| Compound | Symmetry | Functional | Remark | Energy of formation [eV/atom] | measured |
|---|---|---|---|---|---|
| monoclinic Ba2 Sr1 Te4 Y1 | P2/m | DFT-HSE06 | - | -1.86 | - |
| tetragonal Pt7 Ti1 | I4/mmm | DFT-PBEsol | - | -0.48 | - |
| orthorhombic Cs2 Ge1 Mg1 | Cmcm | DFT-r2SCAN | - | -0.15 | - |
| hexagonal Ni7 V1 | P-6m2 | MACE-MPA-0 (machine-learned potential) | - | -0.09 | - |
| eta-AuSn4 | Ccce | rSCAN | - | 0.02 | AuSn4 (Aea2): formation enthalpy = -39.5 kJ/mol (by solution calorimetry) |
| In3Ga4P6As | Cm | PET-MAD-S 1.6 (machine-learned potential) | - | -0.43 | - |
| Ba2CaTaO6 | C2/m | DFT-r2SCAN | - | -3.09 | - |
| orthorhombic Fe2 Mn1 | Fmmm | DFT-PBEsol | - | 0.05 | - |
| PtCd15 | P-6m2 | PET-OMAD-S (machine-learned potential) | - | -0.05 | - |
| AlSbSe4 | P2/m | rev-vdW-DF2 | - | -0.39 | - |
| rhombohedral Cu3 S3 Ta1 Te1 | R3m | DFT-r2SCAN | - | -0.64 | - |
| tetragonal Al2 B2 Fe1 | P4/mbm | DFT-HSE06 | doubtful | -0.01 | - |